Computed values

lanthanum fluoride selenide (space group P-6m2); r2SCAN; bulk modulus B 86 GPa
zinc-blende Si0.5Ge0.5 (space group F-43m), +2.4% equibiaxial strain in (110); GFN1-xTB (tight binding); lowest Γ-point phonon frequency excluding acoustic modes (imaginary reported as negative) 299.6 1/cm
ordered In0.5Al0.5MoO4 (space group P-3m1); r2SCAN; lowest Γ-point phonon frequency excluding acoustic modes (imaginary reported as negative) 20.52 1/cm; ε_∞ (isotropic average) 3.490; polarization-averaged long-wavelength refractive index 1.868; n_e − n_o -0.090
Hf2RhCu3 (space group P4mm); r2SCAN; volume 15.2 Å³/atom
In5GaAsPSb4 (space group Cm); vdW-DF3-opt1; volume 31.1 Å³/atom
molybdenum phosphide (space group Cmcm); r²SCAN-L; volume 14.3 Å³/atom [experiment: MoP (P-6m2): volume 14.35 Å³/atom (diffraction)]
AgIn2AsTe2 (space group I-4m2); HSE12s; calculated E_gap 0.58 eV
Cs4CuBr3 (space group Cmmm); PBEsol; formation energy per atom -1.26 eV per atom
zinc-blende BP (space group F-43m), -1% biaxial strain in the (110) plane; PET-OMat-S (machine-learned potential); volume 11.5 Å³/atom [experiment: unstrained BP (F-43m): volume 11.77 Å³/atom (diffraction)]
AgCu2SbO4 (space group I-42m); PBEsol; lowest Γ-point phonon frequency excluding acoustic modes (imaginary reported as negative) -75.41 1/cm
Pb3ZnS2Se2 (space group R3m), on the lattice of Pb3CdS2Se2; SevenNet-0 (machine-learned potential); lowest Γ-point phonon frequency excluding acoustic modes (imaginary reported as negative) -33.57 1/cm
GePb3C3Sn (space group Cm); PET-OMat-S (machine-learned potential); volume 21.4 Å³/atom
ordered LiBa0.5Ca0.5P (space group P-3m1); HSE06; volume 21.9 Å³/atom
CaNiGa6 (space group P4/mmm), on the lattice of CaAuGa6; optB86b-vdW; electronic density of states near the Fermi level (within about 0.2 eV) 0.389 states/eV per atom
ZrRuGa (space group Imma); r²SCAN+SOC; formation energy per atom -0.58 eV per atom
iridium pernitride (space group P21/c), +1.2% uniaxial deformation along [010]; HSE06; lowest Γ-point phonon frequency excluding acoustic modes (imaginary reported as negative) 182.0 1/cm
Mg3Nb2O8 (space group R-3m); PBEsol; highest Γ-point phonon frequency of the simulation cell 850.2 1/cm
Sb2S3 (space group P21/c), +1.6% biaxial strain in the (010) plane; HISS+SOC; calculated E_gap 2.61 eV [experiment: unstrained Sb2S3 (Pnma): band gap 1.68 eV]
ilmenite-type magnesium metagermanate (space group R-3); LDA (remark: doubtful: it includes the strain energy of another functional's geometry); formation energy per atom -2.50 eV per atom [experiment: MgGeO3 (phase not stated): formation enthalpy -1208.3 kJ/mol, or -2.5046 eV/atom (298 K)]
Ta2SnVS8 (space group Pmm2); rVV10 (remark: doubtful); net magnetization 0.14 μ_B/atom
Cs2Na2OAt2 (space group I4/mmm); HSE12s+SOC; volume 37.5 Å³/atom
Pb3MgS3Se (space group R3m); PBEsol; modulus of rigidity (Hill average) 30.53 GPa; Hill Young's modulus E_H 78.62 GPa; single-crystal elastic constant C11 93.95 GPa; single-crystal elastic constant C12 40.97 GPa; single-crystal elastic constant C13 47.67 GPa
ScMoN3 (space group Ama2), +1.5% equibiaxial strain in (100); HSE06; longest N bond length in the first coordination shell 1.938 Å; perpendicular strain ε_⊥ along the (100) normal -1.077 %
TlGaSSe (space group P63mc), +3.6% equibiaxial strain in (0001); LDA; volume 25.5 Å³/atom
Pb5Se3Te2 (space group Immm); GFN1-xTB (tight binding) (remark: without LO-TO splitting); top zone-centre optical mode 184 1/cm
Dy2Pt2BiSb (space group P-4m2); PBEsol; net magnetization 1.62 μ_B/atom
CdSnO2 (space group I-42d); OFR2; calculated E_gap 0.00 eV
Mg3Zn3S2Te3Se (space group Cm), -2% uniaxial deformation along [010]; HSE06; calculated minimum direct band gap 2.327 eV
KAgZrF6 (space group P312); PBEsol; electron effective mass m* 0.74 m0
InGa6As5Sb2 (space group Imm2), at 3 GPa; PBEsol; volume 24.0 Å³/atom
Na2SrCdCl6 (space group Fm-3m); AK13; hole effective mass m_h* harmonically averaged over directions 1.241 m0
ordered Cs0.5Rb0.5VN2 (space group F-43m); r2SCAN; a 8.277 Å; ρ 4.407 g/cm³; average distance from each atom to its closest neighbor 2.201 Å